Within mBEEF, Al2GaN4Sc (Pm, monoclinic) is found to have a hole eff. mass (directional harmonic avg.) of 2.705 m0.
Within DFT (PBEsol), GeLiNaPbS4 (I-4, tetragonal) is found to have a hole eff. mass (directional harmonic avg.) of 0.676 m0 and a maximum zone-centre vibrational frequency of the computational cell of 413.5 cm^-1.
As measured, Ca2CrO6Sb (P21/c) has an ordered moment of 2.6 μB (for Cr, low-temperature neutron powder diffraction). Within DFT (PBEsol), Ca2CrO6Sb (C2/m, monoclinic) is found to have a hole eff. mass (directional harmonic avg.) of 2.264 m0, a G_Hill of 79.37 GPa, a polycrystalline Young's modulus (Hill) of 206.2 GPa, a largest local spin magnetic moment μ_spin of 2.456 μB, a Hill-averaged Poisson ratio of 0.299 and a longitudinal wave velocity of the polycrystalline aggregate of 7.382 km s⁻¹.
AgBrI5Na2Y (P1, triclinic) was studied in r2SCAN meta-GGA (remark: doubtful), where its hole eff. mass (directional harmonic avg.) equals 0.872 m0.
TlNbO4 (P2/c) was studied in TASK (remark: doubtful), where its hole eff. mass (directional harmonic avg.) equals 1.043 m0.
AgAs4Li3Sr4 (Imm2, orthorhombic) was studied in DFT (PBEsol), where its hole eff. mass (directional harmonic avg.) equals 0.217 m0, its G_Hill equals 35.44 GPa, its polycrystalline Young's modulus (Hill) equals 84.61 GPa, its maximum zone-centre vibrational frequency of the computational cell equals 414.2 cm^-1, its Hill-averaged Poisson ratio equals 0.194 and its longitudinal wave velocity of the polycrystalline aggregate equals 4.490 km s⁻¹.
Within r2SCAN+D4, BrCl5LuRb3 (P1, triclinic) (remark: doubtful) is found to have a hole eff. mass (directional harmonic avg.) of 4.977 m0.
Within DFT (PBEsol), Li2BiSbO4 (P2/m) is found to have a hole eff. mass (directional harmonic avg.) of 1.111 m0, a G_Hill of 18.52 GPa, a polycrystalline Young's modulus (Hill) of 51.38 GPa, a Hill-averaged Poisson ratio of 0.387 and a longitudinal wave velocity of the polycrystalline aggregate of 3.910 km s⁻¹.
Within DFT (PBEsol), AlO2SSb (P4mm, tetragonal) is found to have a hole eff. mass (directional harmonic avg.) of 0.436 m0.
Na2TlBiI6 (R3) was studied in vdW-DF-C09, where its hole eff. mass (directional harmonic avg.) equals 0.730 m0.
K4STe (R-3m) was studied in HSE06 hybrid DFT (remark: doubtful), where its hole eff. mass (directional harmonic avg.) equals 1.981 m0.
N2S2Sr5 (C2/m, monoclinic) was studied in r2SCAN+SOC, where its hole eff. mass (directional harmonic avg.) equals 2.306 m0.
Al6InN7 (R3m, rhombohedral) was studied in r2SCAN meta-GGA, where its hole eff. mass (directional harmonic avg.) equals 0.780 m0, its G_Hill equals 111.7 GPa, its polycrystalline Young's modulus (Hill) equals 281.7 GPa, its single-crystal elastic constant C11 equals 378.3 GPa and its single-crystal elastic constant C12 equals 114.9 GPa.
HgMg2SeTe3Zn (Cm, monoclinic) was studied in DFT (PBEsol), where its hole eff. mass (directional harmonic avg.) equals 0.172 m0, its G_Hill equals 14.69 GPa, its polycrystalline Young's modulus (Hill) equals 39.48 GPa, its maximum zone-centre vibrational frequency of the computational cell equals 288.5 cm^-1, its alloy formation enthalpy from the Cm parent compounds Mg3ZnSeTe3 and Hg3ZnSeTe3 equals 20.08 meV/atom and its Hill-averaged Poisson ratio equals 0.344.
Within DFT (PBEsol), GaLaSe2 (R-3m, rhombohedral) is found to have a hole eff. mass (directional harmonic avg.) of 0.261 m0, a G_Hill of 21.52 GPa, a polycrystalline Young's modulus (Hill) of 54.80 GPa, a single-crystal elastic constant C11 of 69.56 GPa and a single-crystal elastic constant C12 of 22.15 GPa.
Within r2SCAN+rVV10, BaGe2I6 (R-3m, rhombohedral) is found to have a hole eff. mass (directional harmonic avg.) of 1.628 m0.
I2Se2Ti (C2/m, monoclinic) was studied in rVV10 (remark: doubtful), where its hole eff. mass (directional harmonic avg.) equals 1.309 m0.
AgGa2LiS4 (I-42m, tetragonal) was studied in r2SCAN meta-GGA (remark: doubtful), where its hole eff. mass (directional harmonic avg.) equals 0.968 m0.
Within LDA+U, AgBeO4V (I-4, tetragonal) (remark: doubtful) is found to have a hole eff. mass (directional harmonic avg.) of 2.495 m0.
Br2Cl4Rb2Se (I4/mmm, tetragonal) was studied in r2SCAN+D4, where its hole eff. mass (directional harmonic avg.) equals 1.529 m0.
Within optB88-vdW, HgPb4Te6Zn (P3m1, trigonal) is found to have a hole eff. mass (directional harmonic avg.) of 0.177 m0.
Within SCAN+rVV10, Ag2BeSe4Ti (I-4, tetragonal) is found to have a hole eff. mass (directional harmonic avg.) of 1.154 m0.
Within OFR2, BaSe6W2 (C2/m, monoclinic) (remark: doubtful) is found to have a hole eff. mass (directional harmonic avg.) of 0.425 m0.
Within DFT (PBEsol), Ag2GaLuS4 (I-4, tetragonal) is found to have a hole eff. mass (directional harmonic avg.) of 1.976 m0, a G_Hill of 12.56 GPa, a polycrystalline Young's modulus (Hill) of 35.43 GPa, a single-crystal elastic constant C11 of 74.01 GPa and a single-crystal elastic constant C12 of 59.17 GPa.
Within r2SCAN+rVV10, MgSr4Te5 (I4/mmm, tetragonal) is found to have a hole eff. mass (directional harmonic avg.) of 0.424 m0.
ScPbIO6 (P312) was studied in WC, where its hole eff. mass (directional harmonic avg.) equals 0.592 m0.
Within r2SCAN meta-GGA, BaHfLa2O6 (R3, rhombohedral) is found to have a hole eff. mass (directional harmonic avg.) of 1.696 m0, a G_Hill of 38.65 GPa, a polycrystalline Young's modulus (Hill) of 103.4 GPa, a single-crystal elastic constant C11 of 207.9 GPa and a single-crystal elastic constant C12 of 121.8 GPa.
Within LDA (VWN), CsPbSb (P63mc, hexagonal) is found to have a hole eff. mass (directional harmonic avg.) of 0.315 m0.
Within AK13, MgSe2Zn (Pna21, orthorhombic) is found to have a hole eff. mass (directional harmonic avg.) of 0.675 m0.
Within SCAN+rVV10, OPScZn (R-3m, rhombohedral) is found to have a hole eff. mass (directional harmonic avg.) of 0.331 m0.
Within optB88-vdW, S3Sr (P-421m, tetragonal) is found to have a hole eff. mass (directional harmonic avg.) of 1.196 m0.
Within DFT (PBEsol), Ge2P3SbZn2 (C2, monoclinic) is found to have a hole eff. mass (directional harmonic avg.) of 0.153 m0, a G_Hill of 43.62 GPa, a polycrystalline Young's modulus (Hill) of 109.2 GPa, a Hill-averaged Poisson ratio of 0.251 and a longitudinal wave velocity of the polycrystalline aggregate of 5.270 km s⁻¹.